Calculated properties

- Ba4Bi2O9(02-1) slab (space group P-1): DFT-r2SCAN surface formation energy 0.61 J/m²
- Fe5Al3 (space group P4/mbm): DFT-r2SCAN density 5.83 g/cm³, energy relative to competing phases 154 meV/atom, cohesive energy 4.34 eV/atom, DOS(E_F) 0.45 per eV per atom
- Mo2Co21B6 (space group Fm-3m): DFT-r2SCAN modulus of elasticity in shear 115 GPa, Young modulus 299 GPa
- L12 CoNi3 (space group Pm-3m): DFT-r2SCAN maximum atomic magnetic moment μ_max 2.08 μ_B, saturation magnetisation μ_0M_s 1.14 T, Fermi-level spin polarization magnitude 80 %, E(lowest non-FM order) − E(FM) 70 meV per magnetic atom; vs experimental value: Co0.25Ni0.75 (alloy, Fm-3m): saturation moment per atom 0.89 μB; CoNi3 (alloy, Fm-3m): ordered moment 1.9 μB (for Co, neutron diffuse scattering)
- Ni5Al3 (space group Cmmm): DFT-r2SCAN volume 11.3 Å³/atom
- ZrCuGa(10-12) slab (space group P63/mmc): DFT-r2SCAN workfunction 3.92 eV
- Ni2GaAs(11-1) slab (space group P21/c), spin polarization neglected: DFT-r2SCAN surface formation energy 1.29 J/m²
- MgAu7Al2 (space group I4/mmm): DFT-r2SCAN E_form -0.35 eV/atom
- C18H14O2N4 (space group C2/c): r2SCAN+D4 net magnetization 0.00 μB/atom
- Ti3Mo3B4 (space group Amm2): DFT-r2SCAN E_form -0.71 eV/atom
- Ca2FeCoB2 (space group P-4m2): DFT-r2SCAN (remark: not an altermagnet) degree of spin polarisation of a current flowing in the best direction 0.00 %, maximal altermagnetic spin-splitting energy 0.00 eV, mean altermagnetic spin-splitting energy ⟨ΔE⟩ 0.000 eV
- Cs2B6H6 (space group Fm-3m): DFT-r2SCAN volume 15.7 Å³/atom; vs experimental value: volume 15.62 Å³/atom (diffraction)
- Pt2V8O15 (space group C2/c), (110) surface: DFT-r2SCAN surface formation energy 0.78 J/m²
- POBr3 (phosphoryl tribromide) (space group Pnma), (100)-oriented surface: r2SCAN+rVV10 surface formation energy 0.18 J/m²
- Al2CS (space group R-3m): diffusion Monte Carlo on cohesion (with LDA's fixed nodes, against r2SCAN+rVV10) change in cohesive energy on going from DFT to diffusion QMC -0.14 eV/atom
- PbSiF6 (lead fluosilicate) (space group R-3m): DFT-r2SCAN modulus of elasticity in shear 27 GPa, Young modulus 72 GPa
- Ho6CoBi2 (space group P-62m): r2SCAN+DMFT at 600 K with a fixed double counting, paramagnetic (remark: 4f levels left out) DMFT-calculated electronic gap of the paramagnet 0.0 eV, DMFT mass renormalization 1.10
- Rb2PbO2 (space group P-1): r2SCAN+rVV10 calculated minimum direct band gap 2.13 eV
- beta-niobium subnitride(20-21) slab: DFT-r2SCAN surface formation energy 2.75 J/m²
- NiGaO3 (space group P-1): r2SCAN+U density 6.21 g/cm³, energy relative to competing phases 113 meV/atom
- TiNb5C4 (space group R-3m), double counting: fixed, bands: r2scan, kelvin: 600: r2SCAN+DMFT at 600 K with a fixed double counting, paramagnetic DMFT-calculated electronic gap of the paramagnet 0.0 eV, DMFT mass renormalization 1.07, coefficient of the T-linear electronic heat capacity per formula unit in DMFT 9.0 mJ/(mol K²), DMFT local moment m_loc on long timescales 0.07 μ_B, instantaneous local moment from dynamical mean-field theory 1.665 μ_B
- Ca3Bi2O(120) slab (space group Pbam): r2SCAN+rVV10 surface formation energy 0.66 J/m²
- C12TeF10 (bis(pentafluorophenyl)tellurium) (space group P21): r2SCAN+D4 density 2.51 g/cm³, energy relative to competing phases 422 meV/atom
- KEu2Cl7 (space group P21/c): DFT-HSE06 (remark: the magnetic order is undecided) net magnetization 1.20 μB/atom